{"compound": "CdSc2Ag", "space_group": "P4/mmm", "method": "DFT (LDA)", "volume [Å³ per atom]": 19.4}
{"compound": "Hf2NbCN2", "space_group": "Imm2", "method": "DFT-PBEsol", "energy of formation [eV per atom]": -1.43}
{"compound": "trigonal ordered Zn₀.₅Hg₀.₅S", "space_group": "P3m1", "method": "DFT-PBEsol", "elastic constant C33 [GPa]": 129.5, "elastic constant C44 [GPa]": 18.90, "Poisson's ratio (Hill average)": 0.353, "longitudinal speed of sound in a polycrystal [km/s]": 3.932, "transverse speed of sound in a polycrystal [km/s]": 1.875, "elastic Debye temperature [K]": 223.3}
{"compound": "Ta5MoN6", "space_group": "Imm2", "method": "DFT (r2SCAN)", "electron-phonon coupling constant λ": 0.316, "electrons' mean free path at 300 K [nm]": 11.22}
{"compound": "tetragonal CdGe₂Sb₄Zn", "space_group": "I4̄", "method": "DFT (r2SCAN)", "volume [Å³ per atom]": 30.0}
{"compound": "Sr4O3F2", "space_group": "C2/m", "method": "DFT-PBEsol", "mean electron mass [electron masses]": 0.47}
{"compound": "orthorhombic AlScSe₃SrTe", "space_group": "Aem2", "method": "DFT-PBEsol", "remark": "doubtful", "mean electron mass [electron masses]": 0.76}
{"compound": "cubic CuNiTe", "space_group": "F4̄3m", "system": "-3% biaxial strain in the (001) plane, other dimensions held", "method": "HISS+SOC", "lowest optical phonon at the zone centre (negative if imaginary) [cm⁻¹]": 137.1}
{"compound": "LaCoNiAs2", "space_group": "I-4m2", "system": "-1% uniaxial strain along [001]", "method": "hybrid DFT (HSE06)", "remark": "doubtful", "lowest optical phonon at the zone centre (negative if imaginary) [cm⁻¹]": 92.89}
{"compound": "orthorhombic Ir₅W₃", "space_group": "Amm2", "method": "MACE-MPA-0 (machine-learned potential)", "volume [Å³ per atom]": 14.8}
{"compound": "tetragonal AgClSSr", "space_group": "P4/nmm", "system": "+1.2% uniaxial strain along [001]", "method": "AK13", "mean electronic relative permittivity": 4.383, "long-wavelength refractive index (mean over directions)": 2.094}
{"compound": "monoclinic CaO₄Te", "space_group": "P2/c", "method": "r²SCAN+D3(BJ)-ATM", "volume [Å³ per atom]": 13.0, "measured": "CaO4Te (Pna21): volume = 16.87 Å³/atom (293 K, diffraction)"}
{"compound": "tetragonal BrCdClO₂Sr₂", "space_group": "I4mm", "method": "DFT-PBEsol", "mean electron mass [electron masses]": 0.30}
{"compound": "tetragonal Nb₃Zr₄", "space_group": "I4/mmm", "method": "hybrid DFT (HSE06)", "energy of formation [eV per atom]": 0.20}
{"compound": "TaNbN2", "space_group": "Amm2", "method": "BEEF-vdW", "energy of formation [eV per atom]": -1.03}
{"compound": "monoclinic HfS₆Se₂Sn₃", "space_group": "C2/m", "method": "PET-OMat-S (machine-learned potential)", "energy of formation [eV per atom]": -0.61}